Q: What does PET-OMat-S (machine-learned potential) give for PdZr3Cu4 (Im-3m)?
A: The cell volume per atom is 16.4 Å³ per atom.

Task: estimate the CHGNet 0.3.0+D3(BJ) (machine-learned potential) result for 4H-SnS2 (P63mc).
Answer: cell volume per atom 22.5 Å³ per atom

Task: estimate the GGA-PBE result for CuAgAs2Te2 (Pmn21).
Answer: cell volume per atom 27.6 Å³ per atom

Q: What does GGA-PBEsol give for AlAsO4 (I-4)?
A: The cell volume per atom is 16.5 Å³ per atom.
Measurements on AlAsO4 (P3121) find a volume of 13.63 Å³/atom (293 K, diffraction).

Q: What does GGA-PBEsol give for Ge3N4 (I-43d)?
A: The cell volume per atom is 11.3 Å³ per atom.

Task: estimate the Stillinger-Weber (force field) result for Zn3Hg2CdSe6 (Cm).
Answer: cell volume per atom 25.2 Å³ per atom

Q: What does GGA-PBEsol give for Ta2NbGe4Si2 (C222)?
A: The cell volume per atom is 15.4 Å³ per atom.

Task: estimate the MACE-MPA-0 (machine-learned potential) result for GaAlSc2O6 (R3).
Answer: cell volume per atom 10.7 Å³ per atom

Q: What does PET-MAD-S 1.6 (machine-learned potential) give for SnSSe (Imma)?
A: The cell volume per atom is 25.3 Å³ per atom.

Q: What does SevenNet-0 (machine-learned potential) give for rock-salt BaTe (Fm-3m)?
A: The cell volume per atom is 44.3 Å³ per atom.
When it is measured, the volume is 42.62 Å³/atom (diffraction).

Task: estimate the SevenNet-0 (machine-learned potential) result for Ag4I3Br (Pm-3m).
Answer: cell volume per atom 28.2 Å³ per atom

Q: What does SevenNet-l3i5 (machine-learned potential) give for orthorhombic perovskite MgNaF3?
A: The cell volume per atom is 11.7 Å³ per atom.
Measurements on MgNaF3 (Pnma) find a volume of 11.16 Å³/atom (100 K, diffraction).

Task: estimate the rigid-ion Morse (force field) result for SnGeTi2O8 (P3).
Answer: cell volume per atom 23.4 Å³ per atom

Q: What does GGA-PBE give for Pd2MoNbSi2 (Pmn21)?
A: The cell volume per atom is 15.0 Å³ per atom.

Task: estimate the r²SCAN result for VTaC2 (R-3m).
Answer: cell volume per atom 10.1 Å³ per atom

Q: What does PET-OMat-S (machine-learned potential) give for Al3In5P2Sb6 (Pm)?
A: The cell volume per atom is 31.2 Å³ per atom.

Task: estimate the GGA-PBE result for Ag.
Answer: cell volume per atom 17.8 Å³ per atom
Experimentally, it has a volume of 16.87 Å³/atom (diffraction).

Task: estimate the GGA-PBEsol result for NiPtGe (Pmmn).
Answer: cell volume per atom 13.7 Å³ per atom

Q: What does r²SCAN give for NaBaP (P-62m)?
A: The cell volume per atom is 28.5 Å³ per atom.
When it is measured, the volume is 28.37 Å³/atom (diffraction).

Task: estimate the GGA-PBEsol result for Hg2K3RbO4 (Amm2).
Answer: cell volume per atom 21.9 Å³ per atom

Q: What does SevenNet-0+D3(BJ) (machine-learned potential) give for Ga5P2As3 (R3m)?
A: The cell volume per atom is 21.7 Å³ per atom.

Q: What does PBE+D3(BJ) give for Mo4S3Te5 (Pm)?
A: The cell volume per atom is 21.6 Å³ per atom.

Q: What does GGA-PBEsol give for AuPt (R-3m)?
A: The cell volume per atom is 16.1 Å³ per atom.

Task: estimate the CHGNet 0.3.0 (machine-learned potential) result for wurtzite ZnSe (P63mc).
Answer: cell volume per atom 23.7 Å³ per atom
As measured, ZnSe (P63mc) has a volume of 22.39 Å³/atom (diffraction).